DFT results

[LDA] orthorhombic Mo1 W1 [No. 74], (001) surface plane, slab thickness = 4.4 Å: work function = 4.76 eV
[r2SCAN] monoclinic Hf2 S4 Te2 Zr1 [No. 12]: hole mass (harmonic mean over directions) = 0.323 m_e
[r2SCAN] tetragonal Ba1 Bi5 Sb1 Sr1 [No. 123]: calculated band gap = 0.00 eV
[r2SCAN] C54-TiSi2, neutral Si on the Ti site, 36-atom supercell at -3% (010) epitaxial strain: density of states within about 0.4 eV of the Fermi level = 0.352 states/eV per atom
[PBE] tetragonal Ga1 Mn1 Ni2 [No. 139], (100) surface plane, slab thickness = 3.8 Å: density of states within about 0.2 eV of the Fermi level = 0.590 states/eV per atom, spin polarisation near the Fermi level = -9.11 %, largest spin moment on one atom = 3.840 μB
[r2SCAN] trigonal C6 Hf5 Nb1 [No. 164]: density of states within about 0.4 eV of the Fermi level = 0.186 states/eV per atom
[PBEsol] Ba2CaPbTi4O12 [I4mm] (remark: doubtful): hole mass (harmonic mean over directions) = 1.623 m_e
[PBE] orthorhombic Co4 Ge3 Hf1 Si1 Zr1 [No. 38]: volume = 14.4 Å³/atom
[HSE06] monoclinic Ge2 O8 Si1 Sn1 [No. 3], neutral Ge vacancy (site 2 of 2), 24-atom host supercell: calculated widest gap near the Fermi level = 1.488 eV, calculated gap between filled and empty levels = 1.149 eV, net spin moment of the cell = 4 μB, largest spin moment on one atom = 0.731 μB
[HSE06] tetragonal Hf1 O6 Sr2 Zr1 [No. 87]: calculated band gap = 5.59 eV
[PBE] YSc2Al3N6 [Cm]: density = 4.286 g/cm³, mean distance to the nearest neighbour = 2.027 Å, lattice constant a = 16.38 Å, lattice constant b = 3.140 Å, lattice constant c = 5.389 Å, β of the conventional cell = 106.0 °
[PBEsol+D3] orthorhombic C4 Li3 Na1 [No. 25], P on the C site (3-fold site), substitution level 1/16: net spin moment of the cell = 1 μB, largest spin moment on one atom = 0.152 μB
[HSE06] GeTe, sheet: ionization energy = 4.23 eV
[LDA] stishovite (SiO2) [No. 136]: calculated band gap = 5.57 eV; vs measured: optical gap 8.75 eV (single crystal, 290 K, optical absorption threshold)
[GFN1-xTB (tight binding)] trigonal Ge2 Si1 Sn3 [No. 156]: elastic constant C44 = 21.53 GPa
[PBE] B1 SiC: volume = 8.3 Å³/atom; vs measured: SiC (R3m): volume 10.35 Å³/atom (diffraction)
[r²SCAN+D3(BJ)] YCl [R-3m], sheet, 2 layers: calculated band gap = 0.00 eV
[revPBE+D3(BJ)] L12 Mg3Sn, (111) surface plane, slab thickness = 10.3 Å (remark: doubtful: it includes the strain energy of another functional's geometry): surface energy = 0.92 J/m2
[LDA] hexagonal Al1 C2 V1 [No. 186], (10-10) surface plane, slab thickness = 8.6 Å: ionization energy = 5.44 eV
[PBE] scheelite CaWO4: formation energy = -2.72 eV/atom; vs measured: formation enthalpy -392.5 kcal/mol, or -2.837 eV/atom (298 K)
[mBJ] monoclinic Ge2 N8 Si3 Sn1 [No. 5]: calculated widest gap near the Fermi level = 3.479 eV, calculated gap between filled and empty levels = 3.479 eV
[HSE06] VMoO5 [P4/n], sheet, 2 layers: calculated band gap = 2.35 eV; vs measured: bulk VMoO5 (P4/n): optical gap 0.9 eV (direct allowed extrapolation, lower of two edges, photoacoustic spectroscopy)
[PBE+D3(BJ)] rhombohedral Cd1 S1 Se1 Zn1 [No. 160], (11-20) surface plane, slab thickness = 12.0 Å: ionization energy = 5.65 eV
[MACE-MPA-0 (machine-learned potential)] tetragonal Cd5 Se4 Te1 [No. 119]: lowest optical phonon at the zone centre (negative if imaginary) = 30.98 cm⁻¹
[PBEsol] tetragonal Ge1 Mo1 Si1 [No. 107], (110) surface plane, slab thickness = 6.9 Å: surface energy = 2.16 J/m2
[PBEsol] triclinic As5 In6 P1 [No. 1], neutral As vacancy (site 2 of 5), 24-atom supercell, referenced to the pure elements: formation energy = 2.31 eV
[PBEsol] theta-Al2Cu [I4/mcm], (101) surface, 7.5 Å film: work function = 4.50 eV
[rSCAN] zinc-blende BP [F-43m], neutral P vacancy, 54-atom cell, P-rich (remark: doubtful: it includes the strain energy of another functional's geometry): formation energy = 5.76 eV
[PBE] orthorhombic Al2 Ba3 Si2 [No. 71], (010) surface plane, slab thickness = 5.1 Å: surface energy = 0.58 J/m2
[PBE] orthorhombic Mg1 O3 Zn2 [No. 36], Ni on the Zn site (site 2 of 2), substitution level 1/8: lattice constant a = 3.299 Å, lattice constant b = 17.07 Å, lattice constant c = 5.213 Å, mean distance from the doped site to its 4 nearest neighbours = 1.995 Å, change in volume per atom = -0.344 %
[mBJ] rhombohedral Ge3 N8 Si3 [No. 146], neutral Ge vacancy, 28-atom host supercell: calculated gap between filled and empty levels = 1.675 eV
[PBEsol] trigonal Co4 Fe1 Ni1 [No. 156], Ga on the Co site (site 4 of 4), 25% Ga doping, +1% biaxial strain in the (0001) plane: lattice constant a = 2.490 Å, lattice constant c = 12.01 Å, mean distance from the doped site to its 12 nearest neighbours = 2.495 Å, change in volume per atom = 0.753 %